Q: What does DFT (r2SCAN) give for Sr3ZnSn2 (Pnma, orthorhombic)?
A: The ΔHf is -0.7 eV/atom.

Q: What does DFT (r2SCAN) give for Hf3Cr2Ga6 (Pmmn)?
A: The modulus of elasticity in shear is 73 GPa and the E is 180 GPa.

Task: estimate the DFT (r2SCAN) result for CuZn2InS4 (I-4).
Answer: density 4.46 g/cm^3, formation energy with respect to competing phases 4 meV atom⁻¹ and cohesive energy per atom 3.43 eV/atom

Task: estimate the r²SCAN+rVV10 result for LaCuSb2 (P4/nmm, tetragonal).
Answer: density 7.49 g/cm^3, formation energy with respect to competing phases -15 meV atom⁻¹, cohesive energy per atom 4.33 eV/atom and electronic DOS g(EF) 0.35 per eV per atom

Q: What does r²SCANh give for Be8Sn7GeAs12P4 (P1, triclinic)?
A: The ΔHf is -0.3 eV/atom.

Task: estimate the DFT (r2SCAN) result for TiOsCu (P63/mmc).
Answer: density 12.31 g/cm^3, formation energy with respect to competing phases 236 meV atom⁻¹, cohesive energy per atom 5.87 eV/atom and electronic DOS g(EF) 0.37 per eV per atom

Q: What does DFT (r2SCAN) give for the (10-11) surface of Ti2Ni3Ge (P63/mmc)?
A: The vacuum work function is 3.8 eV.

Task: estimate the DFT (r2SCAN) result for a neutral missing nitrogen atom (VN) in Ba2GeN (P21/c, monoclinic).
Answer: M_tot(with vacancy) − M_tot(pristine) 1 μB

Q: What does r²SCAN+rVV10 give for ordered InSb0.5As0.5 (P-4m2, tetragonal)?
A: The density is 5.65 g/cm^3, the formation energy with respect to competing phases is 23 meV atom⁻¹ and the cohesive energy per atom is 3.05 eV/atom.

In the lab, Tl2SiSe3 (P-1) shows a density of 6.49 g/cm³ (triclinic, X-ray density).
Q: What does DFT (r2SCAN) give for Tl2SiSe3 (P-1, triclinic)?
A: The density is 6.21 g/cm^3, the formation energy with respect to competing phases is -8 meV atom⁻¹ and the cohesive energy per atom is 3.31 eV/atom.

In the lab, Li3TaO4 (alloy, Fm-3m) shows a smallest direct gap of 4.95 eV (diffuse reflectance).
Task: estimate the hybrid DFT (HSE06) result for Li3TaO4 (P2/c, monoclinic).
Answer: theoretical smallest direct gap 6.32 eV

Task: estimate the r²SCAN+U result for CaV5O7 (P21, monoclinic).
Answer: ΔHf -2.5 eV/atom

Q: What does DFT (r2SCAN) give for interstitial S in Rh7B3 (P63mc)?
A: The S-induced change in net cell magnetic moment (one atom added) is 0.00 μB.

Q: What does r²SCAN+rVV10 give for the (011) surface of Mg3(BO3)2 (Pnnm)?
A: The surface energy γ is 1.1 J/m².

Task: estimate the DFT (r2SCAN) result for CaNiBN (P4/nmm, tetragonal).
Answer: cell volume per atom 12 Å³/atom

Q: What does DD-r²SCANH with spin-orbit coupling give for Al5Sb3Te3 (Cm, monoclinic)?
A: The bandgap difference (lowest direct − fundamental, DD-r2SCANH) is 0.22 eV.

Q: What does HSE06, as a correction to r²SCAN+rVV10 give for a CdGaSbTe(010) slab (Pmn21, orthorhombic) (against: TiO2)?
A: The ionization energy I from DFT-HSE06 is 4.90 eV and the electron affinity (EA) from the HSE06 hybrid functional is 3.66 eV.

When AlN (P63mc) is measured, the electron affinity is 1.9 eV and the ionisation energy is 9.5 eV (air-exposed epitaxial film, unchanged after sputter and anneal, synchrotron ARUPS).
Task: estimate the r²SCAN+rVV10 result for a wurtzite AlN(10-10) slab (P63mc, hexagonal).
Answer: depth of the conduction band minimum below the vacuum level in semilocal DFT 1.17 eV and semilocal IP 6.23 eV

Task: estimate the DFT (r2SCAN) result for a post-spinel NaRu2O4(011) slab.
Answer: surface energy γ 1.3 J/m²

Task: estimate the the study of a defect (r²SCAN, against HSE06's band edges) result for a gallium-for-silicon substitution (GaSi) in Si19Te8 (R3c, rhombohedral).
Answer: formation energy of the defect with the Fermi level at mid-gap, under growth conditions that favour it 0.60 eV

Q: What does DFT (r2SCAN) give for Sc4V2O9 (P-3c1)?
A: The modulus of elasticity in shear is 88 GPa and the E is 229 GPa.

Q: What does hybrid DFT (HSE06) give for BaCo4O8 (R-3m, rhombohedral)?
A: The theoretical smallest direct gap is 2.47 eV, the density is 4.91 g/cm^3 and the formation energy with respect to competing phases is 45 meV atom⁻¹.

Q: What does r²SCAN+rVV10 give for BaLaGaO4 (P212121, orthorhombic)?
A: The ΔHf is -3.1 eV/atom.

Task: estimate the DFT (r2SCAN) result for a HfRuB2(201) slab (Pnma, orthorhombic).
Answer: vacuum work function 4.3 eV